Task: estimate the GGA-PBEsol result for Sc5SiSe5 (C2/m, #12).
Answer: formation enthalpy -1.58 eV/atom

Q: What does TASK give for GaAuTe2 (Ibam, #72)?
A: The CBM effective mass is 0.17 m_e.

Q: What does HSE give for neutral copper at an interstitial site (Cu_i) in barium metaniobate (C2/m, #12) (calculated in a cell of 27 atoms)?
A: The theoretical maximum gap around the Fermi energy is 2.445 eV, the theoretical E_gap (HOMO-LUMO) is 0.664 eV, the net magnetic moment of the simulation cell (spin only) is 1 μ_B and the largest local magnetic moment (spin contribution) is 0.572 μ_B.
Experimentally, undoped BaNb2O6 (C2221) has a band gap of 3.77 eV (powder, diffuse reflectance).

Task: estimate the vdW-DF2 result for Sb4As2TeSe3 (Cm, #8) (remark: doubtful: it includes the strain energy of another functional's geometry).
Answer: formation enthalpy -0.02 eV/atom

Task: estimate the AM05 result for a (11-20)-oriented Cu4NiCo surface (P3m1, #156) (film thickness 3.7 Å).
Answer: workfunction 4.11 eV

Q: What does r²SCAN give for a neutral In vacancy in InGa2Al2N5 (I4mm) (50-atom cell)?
A: The mean outward NN displacement Δr around the defect is 0.065 Å and the largest host-atom relaxation distance is 0.106 Å.

Q: What does r²SCAN give for a neutral tin antisite on the mercury site (Sn_Hg) in SnHgEuS4 (Ama2, #40) (calculated in a cell of 28 atoms)?
A: The density of electronic states g(E) within roughly 0.4 eV on either side of the Fermi level is 1.096 states/eV per atom, the spin polarisation in the vicinity of the Fermi level is 91.44 %, the net magnetic moment of the simulation cell (spin only) is 27.98 μ_B and the largest local magnetic moment (spin contribution) is 6.878 μ_B.

Task: estimate the SCAN+rVV10 result for a neutral P vacancy (site 1 of 2) in Al5P2Sb3 (R3m) (70-atom cell, from the pure elements) (remark: doubtful: it includes the strain energy of another functional's geometry).
Answer: defect formation enthalpy ΔHf 3.86 eV

Q: What does PET-MAD-S 1.6+D3(BJ) (machine-learned potential) give for Mo2Sn2S5Se3 (Cm, #8) (remark: without LO-TO splitting)?
A: The ω_max(Γ) is 412 cm-1.

Q: What does HSE give for Ga substituting for Sn in SnGe5 (P21/m) (1 in 8)?
A: The density of electronic states g(E) within roughly 0.4 eV on either side of the Fermi level is 0.099 states/eV per atom.

Task: estimate the PET-MAD-S 1.6 (machine-learned potential) result for Sr6Hg4Sn3Ge (C2).
Answer: volume 31.9 Å³/atom

Task: estimate the N12-SX result for a (110) surface slab of CuAuLa2 (ca. 8 Å thick, in the ordered crystal's own setting) (remark: doubtful: this k-mesh is coarse for a metal).
Answer: workfunction 2.76 eV

Task: estimate the HSE result for the (100) surface of LaRh2B2N (I4/mmm) (3.9 Å film) (remark: doubtful: this k-mesh is coarse for a metal).
Answer: ionization energy 4.22 eV

Q: What does HISS give for InAuSc (P63/mmc, #194)?
A: The density of electronic states g(E) within roughly 0.2 eV on either side of the Fermi level is 0.381 states/eV per atom.

Task: estimate the B3LYP result for a neutral Zn-on-Hg antisite (site 1 of 2) in HgZn3S4 (R3m) (48-atom cell).
Answer: theoretical maximum gap around the Fermi energy 1.963 eV and theoretical E_gap (HOMO-LUMO) 1.963 eV

Q: What does r2SCAN+SOC give for gallium on the aluminum site (Ga_Al) in TiSi2-type Al2Ru (1 in every 32 substituted)?
A: The theoretical E_gap (HOMO-LUMO) is 0.165 eV.